Crystal; Space group; Case; Method; Result; lab value
SnPb3BaS5; R3m, No. 160; -; HSE06; theoretical band-gap energy 1.08 eV; -
SnIn2MgP4; P-42m, No. 111; -; r²SCAN+rVV10; enthalpy of formation -0.37 eV per atom; -
Yb2La2Sb3; I213, No. 199; -; a learned potential, at 300 K with vibrations, on a structure that the potential relaxed and DFT didn't; MLIP atomic volume at 300 K with phonon contributions 31.30 Å³ per atom; -
CsCuI2; I-4m2; no spin; r²SCAN+rVV10; enthalpy of formation -0.96 eV per atom; -
Ga3Si2HSe3; P-3m1, No. 164; -; r²SCAN+rVV10; energy above the lowest-energy combination of other phases 17 meV/atom; -
InTeI; Cmc21, No. 36; -; rev-vdW-DF2; cell volume per atom 38.2 Å³ per atom; InTeI (P21/c): volume 38.96 Å³/atom (diffraction)
AuCs2F; Cmcm, No. 63; -; r²SCAN+rVV10; cell volume per atom 34.1 Å³ per atom; -
Au3Si; Pnma; -; r2SCAN; cell volume per atom 17.5 Å³ per atom; -